According to DFT (PBE), Pb3SnTe4 (P4/mmm) has a ρ_calc of 7.456 g/cm3, an average nearest-neighbor distance of 3.248 angstrom, a lattice parameter a of 4.614 angstrom, a c of 13.08 angstrom and a mean Te–neighbor distance (6 nearest neighbors) of 3.265 angstrom. According to DFT (PBEsol), rhombohedral Ca3La3Cd2 (R-3m) has a ρ_calc of 5.058 g/cm3, an average nearest-neighbor distance of 3.492 angstrom, a lattice parameter a of 6.984 angstrom, a c of 17.76 angstrom and a mean Cd–neighbor distance (12 nearest neighbors) of 3.537 angstrom. At the DFT (PBEsol) level, rhombohedral GaAlO3 (R3c) shows a ρ_calc of 5.272 g/cm3, an average nearest-neighbor distance of 1.885 angstrom, a lattice parameter a of 4.890 angstrom, a c of 13.20 angstrom and a mean Ga–neighbor distance (6 nearest neighbors) of 2.005 angstrom. According to PBE+D3(BJ), monoclinic GaCl3 (C2/m) has a ρ_calc of 3.138 g/cm3, an average nearest-neighbor distance of 2.384 angstrom, a lattice parameter a of 6.052 angstrom, a b-axis lattice constant of 10.47 angstrom, a c of 6.199 angstrom and an angle β between the conventional lattice vectors a and c of 108.5 °. In experiments on GaCl3 (phase not stated), the density is 2.47 g/cm³ (solid). According to DFT (PBEsol), triclinic Ge2SnSiO8 (P1) has a ρ_calc of 3.399 g/cm3, an average nearest-neighbor distance of 1.717 angstrom, a lattice parameter a of 5.168 angstrom, a b-axis lattice constant of 5.212 angstrom, a c of 8.746 angstrom and a mean Si–neighbor distance (4 nearest neighbors) of 1.632 angstrom. According to DFT (PBE), orthorhombic ZnCu2O3 (Pmmn) has a ρ_calc of 6.175 g/cm3, an average nearest-neighbor distance of 1.958 angstrom, a lattice parameter a of 3.958 angstrom, a b-axis lattice constant of 9.648 angstrom, a c of 3.387 angstrom and a mean Zn–neighbor distance (6 nearest neighbors) of 2.217 angstrom. According to DFT (PBEsol), trigonal Cd4MgZnSe2Te4 (P3m1) has a ρ_calc of 5.477 g/cm3, an average nearest-neighbor distance of 2.670 angstrom, a lattice parameter a of 4.421 angstrom, a c of 21.63 angstrom, a mean Zn–neighbor distance (4 nearest neighbors) of 2.660 angstrom and a mean Mg–neighbor distance (4 nearest neighbors) of 2.623 angstrom. According to DFT (PBEsol), tetragonal InGe2NbO8 (I-4m2) has a ρ_calc of 5.829 g/cm3, an average nearest-neighbor distance of 1.809 angstrom, a lattice parameter a of 6.613 angstrom and a c of 6.267 angstrom. According to r2SCAN meta-GGA, tetragonal ScAlTaVO8 (I-4) has a ρ_calc of 5.879 g/cm3, an average nearest-neighbor distance of 1.843 angstrom, a lattice parameter a of 5.002 angstrom, a c of 9.749 angstrom, a mean Sc–neighbor distance (8 nearest neighbors) of 2.235 angstrom and a mean Al–neighbor distance (8 nearest neighbors) of 2.151 angstrom. At the r2SCAN meta-GGA level, zinc-blende SiC shows a ρ_calc of 3.224 g/cm3, an average nearest-neighbor distance of 1.886 angstrom, a mean C–neighbor distance (4 nearest neighbors) of 1.886 angstrom and a mean Si–neighbor distance (4 nearest neighbors) of 1.886 angstrom. As measured, it has a density of 3.17 g/cm³ (zincblende, 300 K). At the DFT (PBE) level, orthorhombic ZrHfGeSiO8 (Pmmm) shows a ρ_calc of 6.194 g/cm3, an average nearest-neighbor distance of 1.939 angstrom, a lattice parameter a of 3.039 angstrom, a b-axis lattice constant of 6.563 angstrom, a c of 6.700 angstrom and a mean Ge–neighbor distance (6 nearest neighbors) of 2.000 angstrom. According to DFT (PBEsol), orthorhombic GeC2O6 (C222) has a ρ_calc of 3.389 g/cm3, an average nearest-neighbor distance of 1.421 angstrom, a lattice parameter a of 4.454 angstrom, a b-axis lattice constant of 8.234 angstrom, a c of 5.148 angstrom and a mean C–neighbor distance (4 nearest neighbors) of 1.391 angstrom. At the PBE+D3(BJ) level, monoclinic SeS11 (C2) shows a ρ_calc of 2.498 g/cm3, an average nearest-neighbor distance of 2.088 angstrom, a c of 4.459 angstrom, an angle β between the conventional lattice vectors a and c of 90.28 °, a mean Se–neighbor distance (2 nearest neighbors) of 2.238 angstrom and a mean S–neighbor distance (2 nearest neighbors) of 2.094 angstrom. According to DFT (PBEsol), tetragonal Bi2TiAlO6 (I4mm) has a ρ_calc of 7.933 g/cm3, an average nearest-neighbor distance of 1.945 angstrom, a lattice parameter a of 5.277 angstrom, a c of 8.850 angstrom, a mean Al–neighbor distance (5 nearest neighbors) of 1.875 angstrom and a mean Ti–neighbor distance (5 nearest neighbors) of 1.945 angstrom. According to r2SCAN meta-GGA, Ta2NbWO8 (Pmmm) has a ρ_calc of 9.132 g/cm3, an average nearest-neighbor distance of 2.000 angstrom, a lattice parameter a of 2.825 angstrom, a b-axis lattice constant of 7.019 angstrom, a c of 7.030 angstrom and a mean Nb–neighbor distance (6 nearest neighbors) of 2.064 angstrom. At the DFT (PBE) level, rhombohedral K2Al2ZrO6 (R-3m) shows a ρ_calc of 3.005 g/cm3, an average nearest-neighbor distance of 1.952 angstrom, a lattice parameter a of 5.855 angstrom, a c of 17.83 angstrom and a mean Al–neighbor distance (3 nearest neighbors) of 1.704 angstrom. At the DFT-LDA level, cubic In4As3P (P-43m) shows a ρ_calc of 5.559 g/cm3, an average nearest-neighbor distance of 2.567 angstrom, a lattice parameter a of 5.977 angstrom, a mean As–neighbor distance (4 nearest neighbors) of 2.603 angstrom and a mean P–neighbor distance (4 nearest neighbors) of 2.546 angstrom. According to DFT (PBEsol), tetragonal YFe2B2 (I4/mmm) has a ρ_calc of 6.235 g/cm3, an average nearest-neighbor distance of 2.171 angstrom and a mean Fe–neighbor distance (4 nearest neighbors) of 1.985 angstrom. According to rVV10, SnGeSb4Se4Te4 (Cm) has a ρ_calc of 5.820 g/cm3, an average nearest-neighbor distance of 2.907 angstrom, a lattice parameter a of 27.31 angstrom, a b-axis lattice constant of 4.267 angstrom, a c of 7.397 angstrom and an angle β between the conventional lattice vectors a and c of 95.11 °. At the DFT-LDA level, rhombohedral ZnCd3TeSe3 (R3m) shows a ρ_calc of 5.902 g/cm3, an average nearest-neighbor distance of 2.519 angstrom, a lattice parameter a of 8.465 angstrom, a c of 10.44 angstrom, a mean Te–neighbor distance (4 nearest neighbors) of 2.691 angstrom and a mean Se–neighbor distance (4 nearest neighbors) of 2.570 angstrom. According to r2SCAN meta-GGA, monoclinic Al2InNP2 (Pm) has a ρ_calc of 3.712 g/cm3, an average nearest-neighbor distance of 2.153 angstrom, a lattice parameter a of 6.441 angstrom, a b-axis lattice constant of 3.712 angstrom, a c of 9.161 angstrom and an angle β between the conventional lattice vectors a and c of 90.97 °. At the DFT (PBEsol) level, monoclinic Si3GeC2 (C2) shows a ρ_calc of 3.735 g/cm3, an average nearest-neighbor distance of 1.929 angstrom, a mean Ge–neighbor distance (4 nearest neighbors) of 2.218 angstrom and a mean C–neighbor distance (4 nearest neighbors) of 1.941 angstrom. According to DFT (PBEsol), tetragonal AlIn2GaAs4 (P-42m) has a ρ_calc of 5.119 g/cm3, an average nearest-neighbor distance of 2.512 angstrom, a lattice parameter a of 5.871 angstrom, a c of 5.892 angstrom, a mean In–neighbor distance (4 nearest neighbors) of 2.611 angstrom and a mean Al–neighbor distance (4 nearest neighbors) of 2.478 angstrom. According to DFT (PBEsol), cubic CsRb3F4 (Pm-3m) has a ρ_calc of 4.144 g/cm3, an average nearest-neighbor distance of 2.856 angstrom, a lattice parameter a of 5.713 angstrom, a mean Rb–neighbor distance (6 nearest neighbors) of 2.856 angstrom and a mean Cs–neighbor distance (6 nearest neighbors) of 2.856 angstrom. At the DFT (PBE) level, monoclinic Y2TiNiO6 (P2_1/c) shows a ρ_calc of 5.537 g/cm3, an average nearest-neighbor distance of 2.035 angstrom, a lattice parameter a of 5.296 angstrom, a b-axis lattice constant of 5.642 angstrom, a c of 9.220 angstrom and an angle β between the conventional lattice vectors a and c of 124.1 °. As measured, it has a = 5.267, b = 5.602 Å (293 K, synchrotron powder XRD, on the paper's own axes). According to DFT (PBEsol), orthorhombic HfTiZr2O8 (C222) has a ρ_calc of 5.552 g/cm3, an average nearest-neighbor distance of 2.005 angstrom, a lattice parameter a of 5.557 angstrom, a b-axis lattice constant of 10.39 angstrom, a c of 5.563 angstrom and a mean Hf–neighbor distance (6 nearest neighbors) of 2.069 angstrom. According to DFT (PBEsol), monoclinic Ga2AlInAs2Bi2 (Pm) has a ρ_calc of 6.207 g/cm3, an average nearest-neighbor distance of 2.547 angstrom, a lattice parameter a of 7.452 angstrom, a b-axis lattice constant of 4.313 angstrom, a c of 7.489 angstrom and an angle β between the conventional lattice vectors a and c of 109.3 °. According to DFT (PBEsol), rhombohedral In2GaAlO6 (R3) has a ρ_calc of 6.601 g/cm3, an average nearest-neighbor distance of 1.956 angstrom, a lattice parameter a of 5.205 angstrom, a c of 13.59 angstrom, a mean In–neighbor distance (6 nearest neighbors) of 2.186 angstrom and a mean Ga–neighbor distance (6 nearest neighbors) of 2.018 angstrom. According to DFT (PBEsol), monoclinic Sc3B5As4P4 (Pm) has a ρ_calc of 4.069 g/cm3, an average nearest-neighbor distance of 2.082 angstrom, a lattice parameter a of 5.464 angstrom, a b-axis lattice constant of 3.225 angstrom, a c of 14.39 angstrom and an angle β between the conventional lattice vectors a and c of 99.72 °. According to PBE+D3(BJ), monoclinic In3Sb3SeS8 (Cm) has a ρ_calc of 4.980 g/cm3, an average nearest-neighbor distance of 2.623 angstrom, a lattice parameter a of 20.14 angstrom, a b-axis lattice constant of 3.844 angstrom, a c of 10.10 angstrom and an angle β between the conventional lattice vectors a and c of 117.0 °. According to DFT (PBEsol), tetragonal Ga3As2N (I-4m2) has a ρ_calc of 5.630 g/cm3, an average nearest-neighbor distance of 2.243 angstrom, a lattice parameter a of 3.747 angstrom, a c of 15.68 angstrom, a mean N–neighbor distance (4 nearest neighbors) of 2.098 angstrom and a mean As–neighbor distance (4 nearest neighbors) of 2.392 angstrom. According to r2SCAN meta-GGA, rhombohedral NbW2V3C3 (R3) has a ρ_calc of 10.07 g/cm3, an average nearest-neighbor distance of 2.060 angstrom, a lattice parameter a of 5.172 angstrom, a c of 13.87 angstrom, a mean Nb–neighbor distance (3 nearest neighbors) of 2.171 angstrom and a mean W–neighbor distance (3 nearest neighbors) of 2.122 angstrom.